First-principles data

1. Mg2AsCl (#160), (11-20) surface plane, 10.9 Å film: HSE06 calculated band gap 1.44 eV
2. BiSbSeTe2, Zn_{Sb} in a sheet, 14.3% Zn: PBEsol (remark: doubtful) net spin moment of the cell 0.045 μB, largest spin moment on one atom 0.002 μB
3. Ti2NbTa2C5 (R3m), B substituting for C (next to 3 Nb and 3 Ta), 20% B: PBEsol density of states within about 0.4 eV of the Fermi level 0.304 states/eV per atom
4. alpha-quartz silica, (0001) surface plane, 9.1 Å film: r2SCAN (remark: doubtful: it includes the strain energy of another functional's geometry) surface energy 2.57 J/m²; vs expt.: SiO2 (quartz, P3121): mean surface energy 0.78 J/m² (powder)
5. ordered Ga0.5Al0.5P0.5Sb0.5 (#160): PET-OMat-S (machine-learned potential) volume 25.5 Å³ per atom
6. FePtPdNi (#47), Al_{Pt}, 12.5% Al: vdW-DF density of states within about 0.4 eV of the Fermi level 0.911 states/eV per atom, spin polarisation near the Fermi level -57.89 %, net spin moment of the cell 34.39 μB, largest spin moment on one atom 3.127 μB
7. Hf2TiC3 (P-3m1), N substituting for C (next to 3 Hf and 3 Ti), 1 in 12: PBE lattice constant a 3.220 Å, lattice constant c 7.852 Å, mean distance from the doped site to its 6 nearest neighbours 2.266 Å, change in volume per atom -0.476 %
8. Ge5Si9 (#160), neutral V_{Ge} (site 2 of 5), 42-atom cell, Si-rich: PBE (remark: doubtful: it includes the strain energy of another functional's geometry) formation energy 2.49 eV
9. Pb2P2S7 (#5), (001) surface plane, 7.3 Å film: PBEsol mean distance to the nearest neighbour 2.173 Å, distance between the film's outermost nuclei 6.221 Å, shortest distance between two atoms 1.982 Å
10. ordered Ba0.5Ca0.5WO4 (#82), Sr_{Ca}, 1 in 4: r2SCAN lattice constant a 5.488 Å, lattice constant c 12.07 Å, mean distance from the doped site to its 8 nearest neighbours 2.636 Å, change in volume per atom 1.360 %
11. TiIrO4 (Cmmm): PBE formation energy -1.85 eV per atom
12. ordered Ge1.5Si1.5N4 (#9), vanadium on the Ge site (site 2 of 3), 1 in 6: LDA (remark: doubtful: it includes the strain energy of another functional's geometry) substitution energy -0.98 eV
13. gallium nitride (GaN), (10-10) surface plane, 5.5 Å film: HSE06@PBE calculated smallest direct gap 3.154 eV; vs expt.: bulk GaN (wurtzite, P63mc): band gap 3.4 eV (at Γ)
14. chromium nitride (CrN) (#187), (11-20) surface plane, 7.9 Å film: PBE (remark: doubtful) work function 4.53 eV
15. ordered PbS0.5Te0.5 (#156), (11-20) surface plane, 8.6 Å film: PBE electron affinity 3.86 eV
16. Ag2CuAl2 (Immm), (010) surface, 5.9 Å film: PBEsol work function 4.17 eV
17. Ca3GaAl2Sb (#44): SevenNet-l3i5 (machine-learned potential) lowest optical phonon at the zone centre (negative if imaginary) 42.90 cm⁻¹
18. PtNiGeSi (#99), (110) surface plane, 7.1 Å film: revPBE (remark: doubtful: it includes the strain energy of another functional's geometry) surface energy 0.71 J/m²
19. B2 iron rhodium, (110) surface plane, 8.5 Å film: PBEsol (remark: doubtful: it includes the strain energy of another functional's geometry) surface energy 2.24 J/m²
20. lithium telluride (Li2Te), (111)-cut slab, about 11 Å thick, with Cu for the outermost Li: HSE03 electron affinity 3.66 eV
21. yttrium tantalate (YTaO4) (#4), (100) surface plane, 15.3 Å film: LDA ionization energy 7.12 eV
22. fluorite-type AuGa2, neutral H_{i}, 24-atom cell, Ga-rich: LDA (remark: doubtful: it includes the strain energy of another functional's geometry) formation energy 0.58 eV
23. RuNiGe2 (#4), (001) surface plane, 14.2 Å film: PBE (remark: doubtful: it includes the strain energy of another functional's geometry) surface energy 1.82 J/m²
24. vanadium (V) (#229), Hf_{V}, 1 in 32: SevenNet-l3i5 (machine-learned potential) substitution energy 0.48 eV
25. alpha-titanium(III) oxide, (0001) surface plane, 9.3 Å film: PBE density of states within about 0.2 eV of the Fermi level 1.018 states/eV per atom
26. SiGe (I-4m2), As substituting for Ge (next to 2 Ge and 2 Si), 16.7% As: r2SCAN calculated widest gap near the Fermi level 0.645 eV, calculated gap between filled and empty levels 0.000 eV; vs expt.: Si0.5Ge0.5 (alloy, amorphous): optical gap 1.45 eV (film, hydrogenated a-Si,Ge:H, about 50 at.% Ge, glow discharge, Tauc plot)
27. TaMo3 (#225): PET-MAD-S 1.6 (machine-learned potential) elastic Debye temperature 355.6 K
28. thallium gallium telluride (TlGaTe2) (#140), (101) surface plane, 5.3 Å film: PBE calculated smallest direct gap 0.754 eV
29. ordered Ge0.125Si0.875 (#160), Mg_{Si} (site 1 of 7), 1 in 28: PBEsol0 calculated gap between filled and empty levels 0.000 eV
30. ordered AlP0.25As0.5Sb0.25 (#156), neutral V_{As} (site 1 of 2), 32-atom cell: r2SCAN (remark: doubtful) net spin moment of the cell 0.335 μB, largest spin moment on one atom 0.019 μB
31. SrAs2O6 (#162): PBEsol lattice constant a 4.921 Å, lattice constant c 5.429 Å, density 4.862 g/cm³, mean distance to the nearest neighbour 1.935 Å, shortest distance between two atoms 1.863 Å; vs expt.: a = 4.85, c = 5.41 Å (PbSb2O6 type)
32. chalcopyrite magnesium silicon arsenide, (110) surface plane, 6.3 Å film: HSEsol calculated band gap 0.92 eV; vs expt.: bulk MgSiAs2 (I-42d): band gap 1.83 eV